Formula  Symmetry  Theory  Volume [Å^3/atom]  experiment
Co1 Ru1  Pmma  r²SCAN  12.1  -
B2 Fe1 Mn1  Pmc2₁  r²SCAN  8.3  -
Gd1 Mn3 O12 V4  Im3̄  r2SCAN+rVV10  10.1  -
O8 Sr3 V2  R3̄  r²SCAN  14.1  O8 Sr3 V2 (R-3m): volume = 14.10 Å³/atom (diffraction)
As16 Be15 Cd1 P16 Si16  P1  r2SCANh  18.0  -
Lu3SeS2  P-3m1  r2SCAN+rVV10  19.9  -
Ag2 Cd1 S3 Si1 Te1  Cm  r²SCAN  24.2  -
ordered Ba₁.₇₅Sr₀.₂₅NbVO₆  I4̄2m  HSE  13.0  -
Bi7 O28 Si8 Y1  C2  r2SCANh  13.7  -
Bi2 Sb1 Se3  P3̄m1  r²SCAN  30.9  -
Al6 Ba1 Pt1  P4/mmm  r²SCAN  20.7  -
ordered CdTe₀.₅Se₀.₅  I4̄2d  r²SCAN  31.8  -